Computed values

At the GGA-PBEsol level, TaAs (I4$_1$md, No. 109) shows a calculated density of 12.44 g/cc, an average distance from each atom to its closest neighbor of 2.597 Å, an a-axis length of 3.432 Å, a unit-cell edge length c of 11.60 Å and an average As-site bond length (6 nearest neighbors) of 2.603 Å. As measured, it has a = 3.437, c = 11.656 Å (NbAs type).
At the GGA-PBEsol level, CuRh$_2$O$_4$ (Fd-3m, No. 227) (at 6 GPa) shows an a-axis length of 8.395 Å, a calculated density of 7.484 g/cc, an average distance from each atom to its closest neighbor of 1.978 Å, a shortest Cu–X distance (X in the first shell) of 1.962 Å, a longest Cu bond length in the first coordination shell of 1.962 Å and a relative volume change of -2.937 %.
According to GGA-PBE, MnTa$_2$W$_2$Cr (C2/m, No. 12) has a ΔE$_f$ of -0.03 eV/atom.
According to GGA-PBE, WSeO$_6$ (P4mm, No. 99) has a calculated density of 5.276 g/cc, an average distance from each atom to its closest neighbor of 1.729 Å, an a-axis length of 5.079 Å, a unit-cell edge length c of 4.378 Å and an average Se-site bond length (5 nearest neighbors) of 1.751 Å.
According to GGA-PBEsol, In2PAs (P3m1) (remark: doubtful) has a stiffness matrix element C13 of 30.86 GPa, a stiffness matrix element C33 of 104.2 GPa and a stiffness matrix element C44 of 23.77 GPa.
At the GGA-PBE level, Ga$_2$AlP$_3$ (P3m1, No. 156) shows a cell volume per atom of 20.9 Å³ per atom.
According to MACE-MPA-0 (machine-learned potential), NiFe$_2$ (Fm-3m, No. 225) has a cell volume per atom of 14.1 Å³ per atom.
According to B3LYP, zinc-blende SiC has a calculated E$_{gap}$ of 3.07 eV. Experimentally, it has a band gap of 2.36 eV (3C, 298 K).
At the r²SCAN level, CsCl-type CoSi (Pm-3m) shows a cell volume per atom of 10.5 Å³ per atom.
At the rev-vdW-DF2 level, Sn5Ge3O8 (Cm) (at 1 GPa) shows an effective mass of electrons of 0.38 m0.
According to r²SCAN, Mg$_4$InFeO$_7$ (P6$_3$/mmc, No. 194) has a magnetic moment of 0.38 μ_B/atom.
According to EAM (force field), WMoAl$_{10}$ (P312, No. 149) (-0.75% uniaxial strain along [1-100]) has an E$_{strain}$ of 0.214 meV per atom and a uniaxial tensile stress (negative in compression) of -0.575 GPa.
According to GGA-PBE, Ti$_2$Pt$_2$GeSi (Pmn2$_1$, No. 31) has a cell volume per atom of 15.4 Å³ per atom.
According to MS2, Co$_2$FeAl (Cmmm, No. 65) (Cmmm order with 67% unlike pairs) (remark: doubtful: it includes the strain energy of another functional's geometry) has a ΔE$_f$ of -0.46 eV/atom. As measured, Co2FeAl (alloy, Pm-3m) has a formation enthalpy of -90 kJ/mol, or -0.2332 eV/atom (298 K, high-temperature direct synthesis calorimetry).
At the GGA-PBE level, MoZr$_2$N$_3$ (P-3m1, No. 164) shows a cell volume per atom of 11.4 Å³ per atom.
At the GGA-PBEsol level, TiV$_2$MoN$_4$ (P3m1, No. 156) (P3m1 order with 4% unlike pairs) shows a calculated E$_{gap}$ of 0.00 eV.
According to PBE0, GeSi5 (C2/m) has a calculated E$_{gap}$ of 1.60 eV.
At the HSEsol level, inverse perovskite La$_3$InO shows a calculated E$_{gap}$ of 0.00 eV. As measured, La3InO (Pm-3m) has a band gap of 0 eV (perovskite, a metal, no gap).
According to CHGNet 0.3.0+D3(BJ) (machine-learned potential), Hf₂SrBaO₆ (P4/mmm) (+1.6% axial strain along [100] at fixed cross-section) has an E$_{strain}$ of 3.448 meV per atom and a uniaxial tensile stress (negative in compression) of 4.755 GPa.
According to GGA-PBEsol, Mg$_2$Cu (P6$_2$22, No. 180) (+2% uniaxial strain along [1-100]) has a cell volume per atom of 17.8 Å³ per atom. In the lab, unstrained Mg2Cu (Fddd) shows a volume of 18.22 Å³/atom (diffraction).
According to LDA, BeTeO$_4$ (I-4, No. 82) has a calculated E$_{gap}$ of 2.65 eV.
At the SevenNet-l3i5+D3(BJ) (machine-learned potential) level, TiSiO4 (Fmmm) (at 6 GPa) shows a cell volume per atom of 20.1 Å³ per atom.
According to LDA, VCo$_3$ (I4/mmm, No. 139) has a magnetic moment of 0.28 μ_B/atom.
According to MACE-MPA-0 (machine-learned potential), Sc2InAlN4 (Cmmm) (-2% uniaxial strain along [100]) has a cell volume per atom of 11.0 Å³ per atom.